Computed values

GGA-PBE predicts that YSc2InN4 (space group P2/m) (+1% uniaxial strain along [001]) (remark: doubtful) has a relative permittivity ε_r (electronic contribution, averaged over directions) of 10.19 and a static refractive index n(0) averaged over directions of 3.193.
GGA-PBEsol predicts that ordered In0.5Al0.5N (space group No. 156) (+0.75% uniaxial strain parallel to [1-100]) (remark: doubtful) has a relative permittivity ε_r (electronic contribution, averaged over directions) of 6.416 and a static refractive index n(0) averaged over directions of 2.533.
GGA-PBEsol gives BaSe3 (space group No. 113) (-3% uniaxial strain parallel to [100]) (remark: doubtful) a relative permittivity ε_r (electronic contribution, averaged over directions) of 9.587 and a static refractive index n(0) averaged over directions of 3.096.
Experimentally, TlF (Pbcm) has a refractive index of 2.055 (at 589 nm). GGA-PBE predicts that TlF (space group No. 216) has a relative permittivity ε_r (electronic contribution, averaged over directions) of 3.112, a static refractive index n(0) averaged over directions of 1.764 and a n_e − n_o of 0.000.
GGA-PBE gives CdZnSe2 (space group P-4m2) (remark: doubtful) a relative permittivity ε_r (electronic contribution, averaged over directions) of 7.979 and a static refractive index n(0) averaged over directions of 2.825.
In the lab, unstrained AlN (P63mc) shows an electronic permittivity of 4.6 and a refractive index of 2.15 (infrared). GGA-PBE gives wurtzite AlN (space group No. 186) (uniaxially strained by +2.4% along [0001], zero transverse strain) a relative permittivity ε_r (electronic contribution, averaged over directions) of 4.579, a static refractive index n(0) averaged over directions of 2.140 and a n_e − n_o of 0.060.
GGA-PBEsol predicts that Al4PAs3 (space group Pmm2) (+3% biaxial strain in the (001) plane) (remark: doubtful) has a relative permittivity ε_r (electronic contribution, averaged over directions) of 9.501 and a static refractive index n(0) averaged over directions of 3.082.
GGA-PBEsol gives ordered NaSbTe0.5Se1.5 (space group No. 6) ((001) plane strained biaxially by -3%) (remark: doubtful) a relative permittivity ε_r (electronic contribution, averaged over directions) of 13.51 and a static refractive index n(0) averaged over directions of 3.675.
As measured, unstrained RbO3Cl (R3m) has a refractive index of 1.484 (powder, at 589 nm, along c, grain immersion in white light). PBE+D3(BJ) gives RbO3Cl (space group No. 160) (+1.6% uniaxial strain parallel to [1-100]) a relative permittivity ε_r (electronic contribution, averaged over directions) of 2.302 and a static refractive index n(0) averaged over directions of 1.517.
PBE+D3(BJ) gives KYF2I2 (space group No. 160) (remark: doubtful) a relative permittivity ε_r (electronic contribution, averaged over directions) of 4.059 and a static refractive index n(0) averaged over directions of 2.015.
LDA predicts that ordered Zr0.5Hf0.5S2 (space group No. 59) (remark: doubtful) has a relative permittivity ε_r (electronic contribution, averaged over directions) of 15.72 and a static refractive index n(0) averaged over directions of 3.965.
GGA-PBE gives ScAs (space group F-43m) a relative permittivity ε_r (electronic contribution, averaged over directions) of 8.557, a static refractive index n(0) averaged over directions of 2.925 and a n_e − n_o of 0.000.
GGA-PBEsol gives Li4PCl (space group No. 166) ((0001) plane strained biaxially by -1.5%) (remark: doubtful) a relative permittivity ε_r (electronic contribution, averaged over directions) of 4.867 and a static refractive index n(0) averaged over directions of 2.206.
Measurements on unstrained ZrO2 (phase not stated) find an electronic permittivity of 4.8 (from refractive index squared) and a refractive index of 2.05. PBEsol+D3(BJ) predicts that polar orthorhombic ZrO2 ((100) plane strained biaxially by +1%) has a relative permittivity ε_r (electronic contribution, averaged over directions) of 5.539 and a static refractive index n(0) averaged over directions of 2.354.
Experiment gives AgCl (Fm-3m) an electronic permittivity of 4.04 (square of refractive index) and a refractive index of 2.071 (chlorargyrite, at 589 nm). LDA predicts that B1 AgCl has a relative permittivity ε_r (electronic contribution, averaged over directions) of 5.853, a static refractive index n(0) averaged over directions of 2.419 and a n_e − n_o of 0.000.
When CsBr (CsCl type, Pm-3m) at ambient pressure is measured, the electronic permittivity is 2.8 (infrared reflectivity oscillator fit). GGA-PBEsol predicts that rock-salt CsBr (space group Fm-3m) (at 2 GPa) has a relative permittivity ε_r (electronic contribution, averaged over directions) of 2.857.
Experimentally, CsF (Fm-3m) has an electronic permittivity of 2.16 and a refractive index of 1.478 (291 K). GGA-PBEsol gives rock-salt CsF (space group No. 225) a relative permittivity ε_r (electronic contribution, averaged over directions) of 2.416, a static refractive index n(0) averaged over directions of 1.554 and a n_e − n_o of 0.000.
GGA-PBE gives CdZnSSe (space group Pmm2) (remark: doubtful) a relative permittivity ε_r (electronic contribution, averaged over directions) of 6.955 and a static refractive index n(0) averaged over directions of 2.637.
When ZnTe (F-43m) is measured, the electronic permittivity is 7.28 (300 K). GGA-PBE predicts that ZnTe (space group F-43m) (remark: doubtful) has a relative permittivity ε_r (electronic contribution, averaged over directions) of 9.073.
GGA-PBE gives LiCuS (space group No. 194) (remark: doubtful) a relative permittivity ε_r (electronic contribution, averaged over directions) of 8.459 and a static refractive index n(0) averaged over directions of 2.908.
GGA-PBE predicts that B3 BeS has a relative permittivity ε_r (electronic contribution, averaged over directions) of 5.256, a static refractive index n(0) averaged over directions of 2.293 and a n_e − n_o of 0.000.
PBE+D3(BJ) gives Li2ClF (space group P4/mmm) (+3% uniaxial strain along [100]) a relative permittivity ε_r (electronic contribution, averaged over directions) of 2.511 and a static refractive index n(0) averaged over directions of 1.585.
GGA-PBE predicts that ordered Na0.5Li0.5Cl (space group No. 123) has a relative permittivity ε_r (electronic contribution, averaged over directions) of 2.667, a static refractive index n(0) averaged over directions of 1.633 and a n_e − n_o of 0.000.
GGA-PBE predicts that ordered Sc0.5In0.5N (space group No. 156) has a relative permittivity ε_r (electronic contribution, averaged over directions) of 6.819.